Calculated properties

Calculations on Ta₂WMo₃ in Amm2, #38 with r2SCAN yield a mean density of states in a window of roughly ±0.2 eV centred on E_F of 0.482 states/eV per atom.
Calculations on B20 cobalt monogermanide(0 0 1) in P2₁3, #198 (film thickness 9.3 Å) with PBE yield an E_surf of 1.29 J m⁻².
With LDA, we obtain for an isolated sheet of TaZrS₄ in P2/m, #10 (4 layers thick) an electron work function of 5.52 eV.
With PBE, we obtain for Cr₂SeTe in P3̄m1, #164 a mean density of states in a window of roughly ±0.4 eV centred on E_F of 0.548 states/eV per atom, a spin polarisation near the Fermi level of 57.93 % and a maximum local spin moment of 3.659 μB.
With PET-OMat-S (machine-learned potential), we obtain for NiAs-type platinum monobismuthide a volume of 23.6 Å^3/atom. Experiment gives it a volume of 22.13 Å³/atom (diffraction).
Calculations on Cu₄I₃Br in P4̄3m, #215 with PBEsol+U yield an electron effective mass of 0.18 mₑ.
With PET-OMat-S (machine-learned potential), we obtain for FeCoNi in P3m1, #156 (remark: without LO-TO splitting) a top zone-centre optical mode of 269 cm-1.
Calculations on Hf₂TiCN₂(0 1 0) in Imm2, #44 (film thickness 4.5 Å) with PBE yield an E_surf of 1.58 J m⁻².